Simulation summary

SrHf2CoP4 (No. 160)
functional: PET-OMat, harmonic, on a structure that the potential relaxed and DFT didn't
lowest optical phonon at Γ (negative if imaginary) by a learned potential: 39 cm⁻¹
highest phonon at Γ without the LO shift by a learned potential: 479 cm⁻¹
lowest phonon among the waves that double the cell (negative if imaginary) by a learned potential: 21 cm⁻¹
most imaginary phonon (negative, or 0 if there is none) by a learned potential: 0 cm⁻¹
top of the phonon spectrum by a learned potential: 485 cm⁻¹
mean phonon frequency by a learned potential: 212 cm⁻¹

Ba2Sb2Te5 (No. 62)
functional: r2SCAN meta-GGA
net magnetic moment: 0.00 μB/atom

TiRu2O6 (No. 58)
functional: r2SCAN+U
net magnetic moment: 0.00 μB/atom

Ni2Mo3O8 (No. 186)
functional: r2SCAN+U+rVV10
theoretical band gap: 2.23 eV
observed: band gap = 1.7 eV (polar hexagonal A2Mo3O8 (kamiokite type), single crystal, optical transmittance)

Ba4TiIr2O12 (No. 166)
functional: r2SCAN meta-GGA
remark: the magnetic order is undecided
largest atomic moment: 0.96 μB
magnetisation: 0.00 T

NaScTe2 (R-3m)
functional: HSE06 hybrid DFT
theoretical band gap: 1.46 eV
observed: band gap = 1.2 eV (powder, optical absorption)

La3CuO4N (No. 12)
functional: r2SCAN meta-GGA
density: 6.78 g/cm³
cohesive energy: 6.20 eV/atom

VCo (No. 221)
functional: r2SCAN meta-GGA
bulk modulus: 210 GPa

MnFeHfN3 (No. 156)
functional: r2SCAN meta-GGA
volume: 12.0 Å³/atom

BiPtO4 (No. 166)
functional: r2SCAN+rVV10
volume: 12.0 Å³/atom

Fe6SiB (No. 11), (011) slab
functional: r2SCAN meta-GGA
surface energy: 2.14 J/m2

Li5SbSe (I41md)
functional: r2SCAN meta-GGA
bulk modulus: 32 GPa